At the PBE+D3(BJ) level, ordered Mo<sub>0.5</sub>W<sub>0.5</sub>S<sub>2</sub> [Cm, monoclinic] shows an E<sub>form</sub> of -0.99 eV per atom.
At the r²SCAN+rVV10 level, Ta<sub>3</sub>AlC<sub>2</sub> MAX phase (remark: doubtful: it includes the strain energy of another functional's geometry) shows an E<sub>form</sub> of -0.67 eV per atom.
According to vdW-DF2, monoclinic barium bismuthate [C2/m, monoclinic] has an E<sub>form</sub> of -2.09 eV per atom.
According to PBE, ordered Mg<sub>0.5</sub>Zn<sub>0.5</sub>Se [Cm, monoclinic] has an E<sub>form</sub> of -0.94 eV per atom.
According to PBEsol, ScAlO3 [R3c] has an E<sub>form</sub> of -3.32 eV per atom.
At the r2SCAN level, B<sub>2</sub>NSb [P-3m1, trigonal] (remark: doubtful: it includes the strain energy of another functional's geometry) shows an E<sub>form</sub> of 0.52 eV per atom.
According to PBEsol, HfZr<sub>2</sub>MoO<sub>8</sub> [Pmm2, orthorhombic] has an E<sub>form</sub> of -3.09 eV per atom.
According to PBEsol, Cd<sub>2</sub>SbCl [P3m1, trigonal] has an E<sub>form</sub> of -0.29 eV per atom.
According to BLYP, Ca<sub>2</sub>CdNiO<sub>6</sub> [P4/mmm, tetragonal] (remark: doubtful: it includes the strain energy of another functional's geometry) has an E<sub>form</sub> of -1.41 eV per atom.
According to MACE-MPA-0 (machine-learned potential), ordered Ta<sub>0.6</sub>Nb<sub>0.4</sub>N [Cm, monoclinic] has an E<sub>form</sub> of -1.09 eV per atom.
According to PBE, ordered In<sub>0.5</sub>Al<sub>1.5</sub>O<sub>3</sub> [Cm, monoclinic] has an E<sub>form</sub> of -2.56 eV per atom.
At the LDA level, MgBi2SnO6 [R3] shows an E<sub>form</sub> of -2.01 eV per atom.
At the PBEsol level, ordered Zr<sub>0.25</sub>Ti<sub>0.75</sub>Si [Pmmm, orthorhombic] shows an E<sub>form</sub> of -0.60 eV per atom.
At the SevenNet-0 (machine-learned potential) level, LaYGa2O6 [P4/mmm] shows an E<sub>form</sub> of -2.56 eV per atom.
According to PBE, LiAgNi2O4 [P2/m] has an E<sub>form</sub> of -0.85 eV per atom.
According to PBEsol, ZrIn3 [Pm-3m] has an E<sub>form</sub> of -0.25 eV per atom.
At the r2SCAN level, YLuSi<sub>2</sub>O<sub>7</sub> [C2, monoclinic] shows an E<sub>form</sub> of -3.50 eV per atom.
At the LDA level, Au<sub>3</sub>Ag<sub>3</sub>In<sub>2</sub>Sn [P3m1, trigonal] shows an E<sub>form</sub> of -0.01 eV per atom.
At the PBEsol level, In3B5As8 [Pm] shows an E<sub>form</sub> of 0.28 eV per atom.
According to WC, Hg<sub>3</sub>SeTe<sub>2</sub> [C222, orthorhombic] has an E<sub>form</sub> of -0.18 eV per atom.
At the PBE+D3(BJ) level, LaGaSe<sub>3</sub> [Imma, orthorhombic] (remark: doubtful: it includes the strain energy of another functional's geometry) shows an E<sub>form</sub> of -1.14 eV per atom.
In the lab, RuTe2 (Pa-3) shows a formation enthalpy of -121.1 kJ/mol, or -0.4184 eV/atom (powder, 298.15 K, Knudsen effusion mass spectrometry at 860-1030 K). According to PBE+SOC, RuTe<sub>2</sub> (ruthenium ditelluride) [Pa-3, cubic] (remark: doubtful: it includes the strain energy of another functional's geometry) has an E<sub>form</sub> of -0.29 eV per atom.
At the r2SCAN level, TaI4 [P4/mcc] (remark: doubtful: it includes the strain energy of another functional's geometry) shows an E<sub>form</sub> of -0.55 eV per atom.
At the PBEsol+D3 level, ordered Mg<sub>0.25</sub>Cd<sub>0.75</sub>S<sub>0.5</sub>Se<sub>0.5</sub> [P3m1, trigonal] shows an E<sub>form</sub> of -0.81 eV per atom.
At the PBE level, Re2MoO9 [Cmmm] shows an E<sub>form</sub> of -1.67 eV per atom.
According to PBEsol, WTiSe<sub>2</sub>Te<sub>2</sub> [P-6m2, hexagonal] (remark: doubtful: it includes the strain energy of another functional's geometry) has an E<sub>form</sub> of -0.56 eV per atom.
At the PW91 level, ordered KGeP<sub>0.5</sub>Sb<sub>0.5</sub> [P3m1, trigonal] (remark: doubtful: it includes the strain energy of another functional's geometry) shows an E<sub>form</sub> of -0.27 eV per atom.
At the r2SCAN level, Hf<sub>2</sub>ZrSnSe<sub>8</sub> [I-42m, tetragonal] shows an E<sub>form</sub> of -1.05 eV per atom.
At the PBE level, TiMo<sub>2</sub>Ni<sub>9</sub> [R3m, rhombohedral] (remark: doubtful: it includes the strain energy of another functional's geometry) shows an E<sub>form</sub> of -0.16 eV per atom.
At the MACE-MPA-0 (machine-learned potential) level, RbHg<sub>2</sub>AsSe [I-4m2, tetragonal] shows an E<sub>form</sub> of -0.33 eV per atom.
According to LDA, W<sub>6</sub>HgSiSe<sub>6</sub> [P-6, hexagonal] (remark: doubtful: it includes the strain energy of another functional's geometry) has an E<sub>form</sub> of -0.03 eV per atom.
At the MACE-MPA-0 (machine-learned potential) level, Pb<sub>2</sub>SnTiO<sub>6</sub> [Imm2, orthorhombic] shows an E<sub>form</sub> of -1.99 eV per atom.